First-principles data

## CuCoAl in P6̄2m, keeping the TiCoAl lattice
rMS-RPBEl results
net spin moment: 0.27 μ_B/atom

## ScCr₂AlO₆ in R3, +1.6% strain along the [0001] axis, no transverse cell relaxation
r2SCAN results
net spin moment: 0.60 μ_B/atom

## Mn₂CoGe in F4̄3m, at 12 gigapascals
LDA results
net spin moment: 0.74 μ_B/atom
lab value: Mn2CoGe (F-43m) at ambient pressure: saturation moment per atom = 0.7475 μB (polycrystal, 5 K, SQUID)

## OsHBr₂Cl₄ in C2/m, -2% (100) biaxial strain
LDA results
net spin moment: 0.37 μ_B/atom